1. GdYTe2 (P-6m2), +1.2% biaxial strain in the (11-20) plane: DFT (PBEsol) (remark: doubtful) density of states within about 0.2 eV of the Fermi level 1.104 states/eV per atom, spin polarisation near the Fermi level -38.73 %
2. SrPbTi2O6 (#99), P4mm order with 33% unlike pairs: MACE-MPA-0 (machine-learned potential) volume 12.6 Å³/atom
3. ilmenite-type lithium tantalate: revPBE volume 11.9 Å³/atom; vs experiment: LiTaO3 (R3c): volume = 10.56 Å³/atom (diffraction)
4. ZrRuN (#31): DFT (PBE) energy of formation -0.57 eV/atom